According to HSE12s, ferroelectric orthorhombic ZrO2 has a theoretical widest gap near the Fermi level of 5.796 eV and a theoretical gap between filled and empty levels of 5.796 eV. As measured, ZrO2 (phase not stated) has a band gap of 5.8 eV (gate oxide).
According to mTASK, I substituting for Se (3-fold site) in Mo3Se4 in R-3 (1 in 16) has a theoretical widest gap near the Fermi level of 1.518 eV and a theoretical gap between filled and empty levels of 0.000 eV. When undoped Mo3Se4 (Chevrel phase, R-3) is measured, the band gap is 0 eV (a metal, no gap).
At the HSE06 level, Li11PbNb4O16 in P2 (remark: doubtful) shows a theoretical widest gap near the Fermi level of 1.877 eV.
According to HSE12, BaCaBiBr in R-3m has a theoretical widest gap near the Fermi level of 2.718 eV and a theoretical gap between filled and empty levels of 2.718 eV.
According to MS2, LaBiTe in Pnma has a theoretical widest gap near the Fermi level of 0.225 eV and a theoretical gap between filled and empty levels of 0.225 eV.
According to WC, Na substituting for Zn in kesterite Cu2ZnGeS4 in I-4 (1 in 4) has a theoretical widest gap near the Fermi level of 0.743 eV and a theoretical gap between filled and empty levels of 0.000 eV. Experiment gives undoped Cu2ZnGeS4 (kesterite, I-4) a band gap of 1.85 eV (direct).
At the HSE06 level, substitutional silicon on the bismuth site in K2AuBi in Cmcm (sublattice concentration 1/8) shows a theoretical widest gap near the Fermi level of 0.646 eV, a theoretical gap between filled and empty levels of 0.646 eV, a net spin moment of the cell of 1 μB and a largest spin moment on one atom of 0.216 μB.
At the HSE06+D3 level, substitutional chlorine on the silver site in AgC4N3 in Ima2 (sublattice concentration 1/4) shows a theoretical widest gap near the Fermi level of 3.431 eV and a theoretical gap between filled and empty levels of 3.431 eV.
According to r²SCAN+D3(BJ), substitutional phosphorus on the oxygen site (site 1 of 2) in Rh2O3(II)-type Al2O3 (sublattice concentration 1/24) has a theoretical widest gap near the Fermi level of 2.691 eV and a theoretical gap between filled and empty levels of 1.024 eV. Experimentally, undoped Al2O3 (R-3c) has a band gap of 9.0 eV.
According to HSE06, substitutional niobium on the vanadium site in trirutile Ta2VO6 (sublattice concentration 1/4) (remark: not the ground state) has a theoretical widest gap near the Fermi level of 0.230 eV, a theoretical gap between filled and empty levels of 0.000 eV, a net spin moment of the cell of 8 μB and a largest spin moment on one atom of 2.341 μB.
According to HSE06, substitutional gold on the nickel site in La3NiAlS7 in P63 (sublattice concentration 1/4) (remark: not the ground state) has a theoretical widest gap near the Fermi level of 1.433 eV, a theoretical gap between filled and empty levels of 0.503 eV, a net spin moment of the cell of 5 μB and a largest spin moment on one atom of 1.514 μB.
According to r²SCANh, Cd5Zn3Se2Te6 in R3m has a theoretical widest gap near the Fermi level of 1.108 eV and a theoretical gap between filled and empty levels of 1.108 eV.